Simulation summary

C3 O2 Ti6 in #12 by BLYP → V/N 11.3 Å³ per atom
ordered LiTa1.75Nb1.25O8 in #1 by r2SCAN meta-GGA → V/N 11.4 Å³ per atom
Al3 Co1 Ta2 in #194 by DFT (PBEsol) → V/N 14.4 Å³ per atom
Ca1 Cd1 I4 in #12 by r²SCAN+D3(BJ)+SOC → V/N 38.4 Å³ per atom
Ga3 Hf2 Tl6 Zr1 in #69 by PET-MAD-S 1.6 (machine-learned potential) → V/N 21.6 Å³ per atom
As3 B8 P5 in #8 by MS1 → V/N 12.4 Å³ per atom
PdSeS in P3m1 by r²SCAN+D3(BJ) → V/N 18.4 Å³ per atom
Mn3 Ta1 V2 in #123 by DFT (PBEsol) → V/N 12.3 Å³ per atom
ordered In0.2Al0.8P0.6As0.4 in #44 by PET-MAD-S 1.6 (machine-learned potential) → V/N 22.4 Å³ per atom
Ta2VN3 in R32 by optB86b-vdW → V/N 10.1 Å³ per atom
ordered Ga0.5Al0.25In0.25As0.5Sb0.5 in #12 by DFT (PBEsol) → V/N 27.5 Å³ per atom
Ag1 In1 O8 S1 Se1 in #8 by MACE-MPA-0 (machine-learned potential) → V/N 15.5 Å³ per atom
Br5 Cl1 Pd1 Tl2 in #107 by r2SCAN meta-GGA → V/N 29.7 Å³ per atom
La2Bi2O4IBr3 in I4mm by r²SCAN+D3(BJ) → V/N 22.7 Å³ per atom
SnO in P212121 by r²SCAN+D3(BJ)-ATM → V/N 19.2 Å³ per atom; vs measured: SnO (P4/nmm): volume 17.48 Å³/atom (diffraction)
L12-ordered AgCu3 by EAM (force field) → V/N 13.5 Å³ per atom
In2AlNAs2 in I-4m2 by MACE-MPA-0 (machine-learned potential) → V/N 22.3 Å³ per atom
Co3 Hf2 Si4 in #14 by r2SCAN meta-GGA → V/N 13.0 Å³ per atom
Cu1 O1 S1 Sc1 in #166 by HSE06 hybrid DFT → V/N 13.7 Å³ per atom
Co2 Cu1 Ni1 in #119 by EAM (force field) → V/N 11.2 Å³ per atom
Ge1 Sn5 V3 in #5 by DFT (PBEsol) → V/N 18.3 Å³ per atom
Mg1 Na2 Se4 Si1 in #42 by r2SCAN meta-GGA → V/N 27.3 Å³ per atom
manganese monoselenide (MnSe) in #194 by PET-OMat-S (machine-learned potential) (remark: not the ground state) → V/N 19.1 Å³ per atom; vs measured: MnSe (P63mc): volume 24.70 Å³/atom (diffraction)
Sn2Ge2RuP4 in P1 by r2SCAN meta-GGA → V/N 20.1 Å³ per atom
HfTiSi2O8 in Imm2 by r2SCAN meta-GGA → V/N 9.6 Å³ per atom
F6 Ni1 Sr1 in #166 by r²SCAN+rVV10 → V/N 11.8 Å³ per atom; vs measured: volume 12.02 Å³/atom (diffraction)
Ca1 Se6 Sr5 in #189 by r2SCAN meta-GGA → V/N 30.3 Å³ per atom
Mo3 Pt1 S1 Se3 Te4 in #8 by DFT (PBEsol) → V/N 22.4 Å³ per atom
Fe1 Nb2 in #139 by DFT (PBEsol) → V/N 15.2 Å³ per atom
YNbSe4 in I41/a by DFT (PBEsol) → V/N 25.3 Å³ per atom
Co1 Fe1 Ir1 Ti3 in #139 by PET-OMat-S (machine-learned potential) → V/N 13.9 Å³ per atom
Cl6 Li1 Ti1 Tl2 in #164 by HSE06 hybrid DFT → V/N 26.8 Å³ per atom